Computed values

With PBE+U, we obtain for spinel Cr$_2$CdO$_4$ (spins ferromagnetic) a largest spin moment on one atom of 2.868 μB.
With r2SCAN, we obtain for cubic ReO3 (Pm-3m) (-1% uniaxial strain along [001]) a volume of 13.2 Å³/atom. In experiments on unstrained ReO3 (Pm-3m), the volume is 13.02 Å³/atom (diffraction).
Calculations on LuF$_3$ (P$\bar{3}$c1) (+3.6% uniaxial strain along [0001]) with PBEsol yield a lattice constant a of 6.495 Å, a lattice constant c of 6.999 Å, a density of 9.040 g/cm³, a mean distance to the nearest neighbour of 2.212 Å, a shortest distance from Lu to its first shell of neighbours of 2.176 Å and a longest distance from Lu to its first shell of neighbours of 2.374 Å. As measured, unstrained LuF3 (Pnma) has a density of 8.3 g/cm³.
Calculations on In (P6/mmm) with SCAN yield a volume of 26.7 Å³/atom. Experiment gives In (I4/mmm) a volume of 26.14 Å³/atom (diffraction).